Computed values

DFT-r2SCAN predicts that Zn4SnS5 in Imm2, orthorhombic has a lowest optical-branch frequency at the BZ center (negative for an imaginary mode) of 27.79 cm^-1.

DFT-r2SCAN predicts that Au3AsSe4 in P-43m (on the lattice of Ag3AsSe4) has a ⟨d_NN⟩ of 2.549 Å and a mean Au-site bond distance (CN = 4) of 2.585 Å.

DFT-HSE06 gives magnesium zirconate (MgZrO3) in R32, rhombohedral a computed E_gap of 5.08 eV.

PET-OMAD-S (machine-learned potential) gives SnInNb in Cmcm, orthorhombic (remark: without LO-TO splitting) a highest phonon wavenumber at q = 0 (without LO–TO splitting) of 211 cm^-1.

BEEF-vdW gives MgO in P42/mnm a computed E_gap of 3.52 eV. In the lab, MgO (Fm-3m) shows a band gap of 7.7 eV (direct, optical).

DFT (LDA) predicts that MgCaSeS in Amm2, orthorhombic has a mean atomic volume of 22.5 A^3/atom.

DFT (LDA) gives beta-Ni4Mo a mean atomic volume of 10.9 A^3/atom. Experiment gives Ni4Mo (I4/m) a volume of 11.66 Å³/atom (diffraction).

M06-SX predicts that ZnMoNb2 in P4/mmm, tetragonal (remark: doubtful) has an average Fermi velocity of 6.110 10⁵ m/s.

r2SCAN+D3(BJ)+SOC predicts that LaYCu2Ga2 in P-3m1 has a mean atomic volume of 20.3 A^3/atom.

DFT-PBEsol predicts that ZrZn2O4 in Imma, orthorhombic has a shear sound speed (polycrystalline) of 3.109 km s⁻¹ and an elastic Debye temperature θ_D of 457.1 K.

rVV10 gives LuHI in R-3m, rhombohedral a mean atomic volume of 22.1 A^3/atom.

optB88-vdW gives RhCdTlCl6 in P312, trigonal (+0.5% (10-10) biaxial strain) a mean atomic volume of 28.6 A^3/atom.